We ran DFT-HSE06 on NaGeNO in No. 59 and found that its calculated smallest direct gap is 2.771 eV, its G_VRH is 97.20 GPa, its aggregate Young's modulus Y (VRH) is 233.8 GPa, its Poisson's ratio νH in the Hill approximation is 0.203, its polycrystalline P-wave velocity is 7.129 km s⁻¹ and its vt (polycrystal) is 4.353 km s⁻¹.
In the lab, unstrained PbS (rocksalt, Fm-3m) shows a smallest direct gap of 0.41 eV (300 K, direct). We ran DFT-HSE06 on galena (PbS) (+1% uniaxial strain along [110], other dimensions held) and found that its calculated smallest direct gap is 0.896 eV, its ΔE vs. the undeformed cell is 0.796 meV per atom and its tension-positive uniaxial stress is 0.959 GPa.
We ran B1WC on CuAu-I GaAlAs2 and found that its calculated smallest direct gap is 1.909 eV.
We ran HISS on LiC2O2 in C2/m (+1% biaxial strain in the (010) plane) and found that its calculated smallest direct gap is 4.821 eV, its ΔE vs. the undeformed cell is 0.691 meV per atom and its mean in-plane normal stress in the tension-positive convention is 0.990 GPa.
We ran DFT-HSE06 on SrBi2Sc2O7 in No. 155 and found that its calculated smallest direct gap is 4.932 eV.
When Mo2SSe2Te in No. 6 (-2% biaxial strain in the (001) plane) is calculated with DFT-r2SCAN, the calculated smallest direct gap is 1.346 eV.
In experiments on SrCl2 (Fm-3m), the band gap is 7.5 eV. When fluorite-type SrCl2 in Fm-3m is calculated with PBEsol+D3(BJ), the calculated smallest direct gap is 5.311 eV.
We ran DFT-HSE06 on MgCd2SeTe2 in No. 8 (at 2 GPa) and found that its calculated smallest direct gap is 2.055 eV.
When Ga3AlPAs3 in No. 156 is calculated with DFT-HSE06, the calculated smallest direct gap is 1.630 eV.
We ran AK13 on Ca2SnGeSe4 in No. 10 (-2.25% biaxial strain in the (001) plane) and found that its calculated smallest direct gap is 1.914 eV.
We ran evGW@r²SCAN on HfSSe in P3m1 (-4.5% biaxial strain in the (0001) plane, other dimensions held) and found that its calculated smallest direct gap is 2.233 eV.
We ran r²SCAN+D3(BJ)-ATM on KAsF4 in No. 5 (-0.75% biaxial strain in the (001) plane) and found that its calculated smallest direct gap is 5.442 eV.
We ran DFT-HSE06 on ScAlPAs in No. 156 and found that its calculated smallest direct gap is 2.446 eV.
When Li2InAlSe4 in No. 82 is calculated with HISS, the calculated smallest direct gap is 3.603 eV.
When MgIn2SnAs4 in I-42m (+1.5% biaxial strain in the (001) plane) is calculated with DFT-HSE06, the calculated smallest direct gap is 0.689 eV, the ΔE vs. the undeformed cell is 2.868 meV per atom and the mean in-plane normal stress in the tension-positive convention is 1.075 GPa.
We ran HISS on Mg6S2Te3Se in No. 1 and found that its calculated smallest direct gap is 3.544 eV.
As measured, unstrained ZnSnP2 (I-42d) has a band gap of 1.66 eV. We ran PBEsol+D3 on ZnSnP2 in No. 115 (+1% biaxial strain in the (001) plane) and found that its calculated smallest direct gap is 0.520 eV.
We ran DFT-HSE06 on Sr2Se3 in No. 109 and found that its calculated smallest direct gap is 1.315 eV.
We ran PBEsol+D3(BJ) on CsBaGaCl6 in No. 149 and found that its calculated smallest direct gap is 3.480 eV.
We ran WC on CaSnSe2 in No. 166 and found that its calculated smallest direct gap is 0.823 eV.
We ran DFT-HSE06 on AlPS3Se in No. 1 (+1.6% biaxial strain in the (001) plane) and found that its calculated smallest direct gap is 3.213 eV.
Experiment gives Sb2S2Se (alloy, Pnma) a band gap of 1.42 eV (film, optical transmission). We ran HSE12 on Sb2S2Se in No. 166 (at 3 GPa) and found that its calculated smallest direct gap is 0.696 eV.
We ran TASK on CsLaTe2 in No. 160 (-1.2% uniaxial strain along [11-20]) and found that its calculated smallest direct gap is 3.307 eV.
When AlB4N3P2 in R3m (-3% biaxial strain in the (0001) plane, other dimensions held) is calculated with r²SCANh, the calculated smallest direct gap is 2.040 eV.